FeIKO₆ (P312, No. 149), at 5 GPa / M08-SO / calculated bandgap 6.22 eV
Au₅Sn (R32, No. 155), -1.5% biaxial strain in the (0001) plane / r²SCAN (remark: doubtful: the k-mesh, or the interpolation on it, may be too coarse) / density of electronic states g(E) within roughly 0.2 eV on either side of the Fermi level 0.254 states/eV per atom / energy difference ΔE with respect to the unstrained lattice 4.437 meV/atom
Ga7NP3As3 (R3m), at 4.5 GPa / HSE / calculated bandgap 0.00 eV
C₃GaTi₄ MAX phase / BEEF-vdW / density of electronic states g(E) within roughly 0.4 eV on either side of the Fermi level 0.273 states/eV per atom
MoSe₆W₂ (P6̄m2, No. 187), at 0.5 GPa / r²SCAN+D3(BJ) / volumetric change -1.224 %
In₄Te₃ (Pnnm, No. 58), -1.5% biaxial strain in the (100) plane / HSE / calculated bandgap 0.43 eV; vs lab value: unstrained In4Te3 (In4Se3 type, orthorhombic, Pnnm): band gap 0.48 eV (direct)
Cd₃Mg₂Se₃Te₂ (R3m, No. 160), -3% biaxial strain in the (10-10) plane / PET-MAD-S 1.6+D3(BJ) (machine-learned potential) / average volume per atom 29.0 A^3/atom
CrIrMnNi (Pmmm, No. 47) / r²SCAN (remark: not the ground state; doubtful) / average volume per atom 11.6 A^3/atom
LuPdSn2 (P4/nmm) / PET-OMat-S (machine-learned potential) / enthalpy of formation -0.64 eV/atom
BiLa₃LuSb₃ (Amm2, No. 38) / GGA-PBEsol / enthalpy of formation -1.12 eV/atom
α-NiMoO4 (C2/m), +0.8% biaxial strain in the (001) plane / r²SCAN (remark: doubtful) / directionally averaged hole effective mass (harmonic mean) 1.526 m0
Cu₂IrNi₄ (C2/m, No. 12) / HSE / elastic Debye temperature θD 410.9 K
C₂F₄ (P2₁/c, No. 14) / evGW0@r²SCAN / calculated bandgap 9.22 eV
CdO (Fm3̄m, No. 225) / PET-OMat-S (machine-learned potential) / average volume per atom 13.7 A^3/atom; vs lab value: volume 12.95 Å³/atom (diffraction)
Cu₄PdU (F4̄3m, No. 216) / HSE / average volume per atom 14.2 A^3/atom
AsSbSc₂ (R3̄m, No. 166) / HSE03 / calculated bandgap 0.00 eV